Ir3Ba4O10 [#64] | r²SCAN | V/N 15 Å3/atom [observed: volume = 14.98 Å³/atom (diffraction)]